Within EAM (force field), Ta₇W (Cmmm, #65) (ε_[100] = -1%, uniaxial) is found to have a volume per atom of 17.6 Å³ per atom.
Within PBEsol, MgHfN2 (P3m1) (-1.5% biaxial strain in the (11-20) plane, other dimensions held) is found to have a calculated energy gap of 2.31 eV.
O₆PbSnTi₂ (Amm2, #38) (ε_[100] = -1%, uniaxial) was studied in SevenNet-l3i5 (machine-learned potential), where its strain energy equals 0.412 meV/atom and its uniaxial stress (tension positive) equals -0.913 GPa.
Within EAM (force field), Au₄Ti (Pnma, #62) (under biaxial strain of +0.75% in the (001) plane) is found to have a strain energy of 0.935 meV/atom and an average of the two in-plane principal stresses (tension taken as positive) of 1.141 GPa.
C₂N₂S₃ (Pnma, #62) (at a pressure of 2 GPa) was studied in optPBE-vdW, where its me* equals 0.76 mₑ.
As₂CoU (P4/nmm, #129) was studied in PBEsol, where its density of states N(E) averaged over approximately EF ± 0.2 eV equals 1.549 states/eV per atom, its spin polarization near the Fermi level equals 54.46 % and its max. atomic spin moment ms equals 1.018 μB.
CaMg6Pr (P-6m2) was studied in HISS, where its magnetization M equals 0.36 μB/atom.
Ag₂S₃ (R3̄m, #166) (at a pressure of 2.5 GPa) was studied in LDA, where its calculated energy gap equals 0.00 eV.
In the lab, AlCo (Pm-3m) shows a Debye temperature of 630 K (calorimetric, adiabatic low-temperature calorimetry). Within PBEsol, B2 AlCo (Pm3̄m, #221) is found to have a C44 of 152.8 GPa, a VRH Poisson's ratio of 0.246, a polycrystalline longitudinal elastic wave velocity vl of 7.458 km/s, a transverse elastic wave velocity in the polycrystal of 4.330 km/s and a Debye temperature from elastic wave velocities of 638.5 K.
Within r2SCAN, Cu₃K₂RbSb₂ (R3̄m, #166) is found to have a calculated direct band gap of 1.430 eV.
Within r2SCAN, FeNbTi₃ (C2/m, #12) (at a pressure of 2 GPa) is found to have a longest Fe–X distance (X = first-shell neighbor) of 2.600 angstrom and a change in cell volume of -1.307 %.
Al₃Ni₄Ta (P4/mmm, #123) was studied in PBEsol, where its bulk modulus B equals 187 GPa.
Within r2SCAN, B₂Fe₅Pd (Immm, #71) (NSP calculation) is found to have a density of states N(E) averaged over approximately EF ± 0.4 eV of 1.374 states/eV per atom and an energy difference E − E(FM start) of 692.4 meV per Fe atom.
Within HSE06, Ga2Al2P3Sb (Cm) is found to have a calculated direct band gap of 1.473 eV, a Hill shear modulus of 47.33 GPa, a Young's modulus (Voigt–Reuss–Hill average) of 118.2 GPa, a VRH Poisson's ratio of 0.248, an estimated Vickers hardness (empirical correlation) of 7.146 GPa and a polycrystalline longitudinal elastic wave velocity vl of 6.112 km/s.
Within HSE06, Al₁₅Ge₅La₃O₃₇ (Cc, #9) is found to have an enthalpy of formation of -2.74 eV per atom.
Within LAK, Cs2LiAlH6 (Fm-3m) (on the lattice of Rb2LiAlH6) is found to have a me* of 0.48 mₑ.
Bi₃Sb₂ScSe₉ (P3m1, #156) was studied in HSE06+D3, where its calculated direct band gap equals 0.676 eV.
AgInSr (P6̄2m, #189) was studied in PBEsol, where its lowest zone-center optical phonon frequency (negative if imaginary) equals 60.62 cm⁻¹.
C₁₀H₄F₂O₂S (Pnma, #62) was studied in rVV10, where its bulk modulus B equals 15 GPa.
CrPd₈ (I4/mmm, #139) (spins antiparallel between neighbouring (101) planes) was studied in PBEsol (remark: doubtful), where its energy relative to the FM-initialized state equals -47.70 meV per Cr atom.
Within rVV10, C₅H₅Br₂N (Pca2₁, #29) (at a pressure of 4.5 GPa) is found to have a calculated energy gap of 1.87 eV.
Within rev-vdW-DF2, Hf6P3Se4S2 (C2/m) is found to have a density of states N(E) averaged over approximately EF ± 0.4 eV of 0.284 states/eV per atom.
Within PBEsol, Ba₃SSe₂ (P3̄m1, #164) (under biaxial strain of +2% in the (112̄0) plane) is found to have a strain energy of 6.163 meV/atom and an average of the two in-plane principal stresses (tension taken as positive) of 1.479 GPa.
Al₂Mn₇O₆ (C2/m, #12) was studied in PBEsol, where its enthalpy of formation equals -1.07 eV per atom.
ScGeNO2 (I212121) (on the lattice of ScHfNO2) was studied in r2SCAN, where its directionally averaged hole effective mass (harmonic mean) equals 1.302 mₑ.
Co₂NbPt (Fm3̄m, #225) was studied in PET-OMat-S (machine-learned potential), where its lowest zone-center optical phonon frequency (negative if imaginary) equals 127.3 cm⁻¹.
Mn₃Ta₅ (P4/mmm, #123) was studied in WC, where its density of states N(E) averaged over approximately EF ± 0.2 eV equals 0.376 states/eV per atom.
Within PBEsol, Au₈Mg₃ (C2/m, #12) (remark: without LO-TO splitting) is found to have a highest Γ-point phonon frequency of 268 cm⁻¹.
Within r2SCAN, C₂N₅Nb₇ (Immm, #71) (under biaxial strain of +2% in the (010) plane) is found to have a longest N–X distance (X = first-shell neighbor) of 2.329 angstrom and an out-of-plane strain normal to (010) of -1.017 %.
Within r2SCAN, Al₂Ti₅W (P4̄m2, #115) is found to have a volume per atom of 16.3 Å³ per atom.
CuInO₆Sn₂ (R3, #146) was studied in MACE-MPA-0 (machine-learned potential), where its enthalpy of formation equals -1.50 eV per atom.
Within PBEsol, K₂Se₄SnZn (I4̄2m, #121) is found to have a lowest zone-center optical phonon frequency (negative if imaginary) of 69.65 cm⁻¹, an average ε∞ of 6.260 and a zero-frequency electronic refractive index (directional average) of 2.502.